C12H10CuN12 (P-1), -1.5% biaxial strain in the (001) plane / PBE0-1/3 / total magnetic moment per atom 0.03 μB/atom
silver manganese silicide (AgMnSi) (P4/nmm, No. 129) / HSE / total magnetic moment per atom 1.24 μB/atom
Co6CuAg (Pmm2), at 2.5 GPa / r²SCAN / total magnetic moment per atom 1.41 μB/atom
iron zirconium germanide (Fe$_{2}$ZrGe$_{2}$) (I4/mmm, No. 139) / AM05 / total magnetic moment per atom 0.38 μB/atom
CrZn intermetallic (P4/nmm, No. 129), parallel spins / DFT-LDA / total magnetic moment per atom 0.00 μB/atom
uranium diarsenide (UAs$_{2}$) (P4/nmm, No. 129) / HSE / total magnetic moment per atom 0.65 μB/atom
Fe5Al3 (Im-3m), +2% biaxial strain in the (001) plane, other dimensions held / DFT-LDA / total magnetic moment per atom 0.54 μB/atom
Ni$_{3}$Ag$_{2}$IrCu$_{9}$ intermetallic (Cm, No. 8) / r²SCAN / total magnetic moment per atom 0.14 μB/atom
Cd3Dy (I4/mmm), +1.2% uniaxial strain along [110] / GGA-PBEsol / total magnetic moment per atom 0.00 μB/atom
Pr$_{2}$Zr$_{2}$O$_{5}$S$_{2}$ (I4/mmm, No. 139) / MS-PBEl / total magnetic moment per atom 0.36 μB/atom
Pb2CuWO6 (Fm-3m), on the lattice of Pb2MnWO6 / TASK / total magnetic moment per atom 0.10 μB/atom
CrPt3 (P63/mmc), spins parallel / GGA-PBEsol / total magnetic moment per atom 0.59 μB/atom; vs observed: Cr0.25Pt0.75 (Pm-3m): saturation moment per atom = 0.63 μB (spontaneous magnetization)
manganese bismuth oxide (MnBi$_{2}$O$_{6}$) (P-31m, No. 162) / r2SCAN+SOC / total magnetic moment per atom 0.33 μB/atom
TiNi$_{7}$ intermetallic (P-6m2, No. 187), fixed VNi$_{7}$ cell / AM05 / total magnetic moment per atom 0.11 μB/atom
ZrVS$_{3}$Se (Pm, No. 6), uniaxially strained by -1.5% along [010] / r2SCAN+rVV10 / total magnetic moment per atom 0.17 μB/atom
gadolinium nickel phosphide (GdNi$_{2}$P$_{2}$) (I4/mmm, No. 139), uniaxially strained by +0.8% along [100] / r²SCAN / total magnetic moment per atom 1.39 μB/atom
NbCo4Ti5 (P4/mmm) / OFR2 (remark: doubtful) / total magnetic moment per atom 0.33 μB/atom
Fe5Si (P4/mmm) / r2SCAN+rVV10 / total magnetic moment per atom 2.04 μB/atom
Ta2Mn4GeSi (P4/mmm) / DFT-LDA / total magnetic moment per atom 0.00 μB/atom
Hf$_{4}$Fe$_{4}$Au$_{2}$Rh$_{2}$AlIn$_{3}$ (Fmm2, No. 42) / HSE12s / total magnetic moment per atom 0.74 μB/atom
CsRbCdNiF$_{6}$ (F-43m, No. 216), ferromagnetic / GGA-PBEsol / total magnetic moment per atom 0.20 μB/atom
MnZn$_{12}$ intermetallic (Im-3, No. 204), fixed MnAl$_{12}$ cell / OFR2 / total magnetic moment per atom 0.25 μB/atom
VSn2PtSe8 (P3m1), -0.8% uniaxial strain along [0001] / r2SCAN+rVV10 / total magnetic moment per atom 0.10 μB/atom
mawsonite Cu$_{6}$Fe$_{2}$SnS$_{8}$, -1.5% isotropic strain within the (001) plane / HSE (remark: not the ground state) / total magnetic moment per atom 0.48 μB/atom